Crystal & Space group & System & expt. & Theory & Remark & Result \\
\hline
MnFeNi6 & P4/mmm & - & - & DFT (PBEsol) & - & density of states within about 0.2 eV of the Fermi level 0.762 states/eV per atom; spin polarisation near the Fermi level -36.13 %; largest spin moment on one atom 3.213 μB \\
PbSi5C6 & P3m1 & - & - & DFT (PBE) & - & volume 11.7 Å³ per atom \\
ZnHgSeTe & Pmm2 & +3% biaxial strain in the (001) plane & - & DFT (LDA) & - & energy relative to the unstrained cell 8.228 meV/atom; mean in-plane stress, positive in tension 1.560 GPa \\
GeSi9 & I-4 & - & - & GFN1-xTB (tight binding) & - & hole mass (harmonic mean over directions) 0.281 m_e; shear modulus (Hill average) 45.46 GPa; Young's modulus (Hill average) 115.2 GPa; elastic constant C11 134.8 GPa; elastic constant C12 52.05 GPa \\
Sr2NbSnO6 & P4/mmm & - & - & rVV10 & - & density of states within about 0.2 eV of the Fermi level 0.419 states/eV per atom \\
cuprite red copper oxide & - & +1.2% biaxial strain in the (110) plane & - & DFT (PBEsol) & - & lowest optical phonon at the zone centre (negative if imaginary) 59.78 cm⁻¹ \\
Ca2PbCl6 & P-3m1 & - & - & DFT (PBE) & - & electron effective mass 0.88 electron masses \\
Al4Se3S & P3m1 & - & - & PBE+D3(BJ) & - & lowest optical phonon at the zone centre (negative if imaginary) 22.90 cm⁻¹; mean electronic relative permittivity 6.604; long-wavelength refractive index (mean over directions) 2.570; birefringence (extraordinary less ordinary index) -0.318 \\
Ga3AlAs4 & P-4m2 & - & - & r2SCAN+D3(BJ) & - & volume 22.5 Å³ per atom \\
orthorhombic platinum monosilicide & - & -3.6% biaxial strain in the (001) plane & unstrained PtSi (Pnma): volume = 14.95 Å³/atom (diffraction) & PET-OMat-S (machine-learned potential) & - & volume 14.8 Å³ per atom \\
barium ferroniobate & P4/mmm & -1.6% biaxial strain in the (110) plane & - & AM05 & - & density of states within about 0.2 eV of the Fermi level 0.269 states/eV per atom; spin polarisation near the Fermi level -36.55 %; largest spin moment on one atom 3.189 μB \\
SrBaTi2O6 & Fm-3m & - & Ba0.5Sr0.5TiO3 (alloy, Pm-3m): optical gap = 3.2 eV (film, spin-coated at 8000 rpm on Si, annealed at 850 C, Tauc plot from reflectance) & hybrid DFT (HSE06) & - & calculated band gap 3.27 eV \\
silver cobaltite & P4/mmm & - & - & MACE-MPA-0 (machine-learned potential) & not the ground state; doubtful: it relaxed to a cell whose proportions differ from the given one's by over 8%; without LO-TO splitting & highest zone-center phonon 447 cm⁻¹ \\
AlCu & P-6m2 & +2% uniaxial strain along [1-100] & - & DFT (r2SCAN) & - & density of states within about 0.2 eV of the Fermi level 0.224 states/eV per atom; mean Fermi velocity 8.763 10⁵ m/s \\
CdCuW2O8 & P2 & - & - & DFT (LDA) & - & calculated band gap 0.00 eV \\
B2 CoFe & Pm-3m & - & - & r2SCAN+rVV10 & - & density of states within about 0.2 eV of the Fermi level 0.364 states/eV per atom; spin polarisation near the Fermi level -24.25 %; shear modulus (Hill average) 115.3 GPa; Young's modulus (Hill average) 290.7 GPa; elastic constant C11 308.1 GPa; elastic constant C12 149.2 GPa \\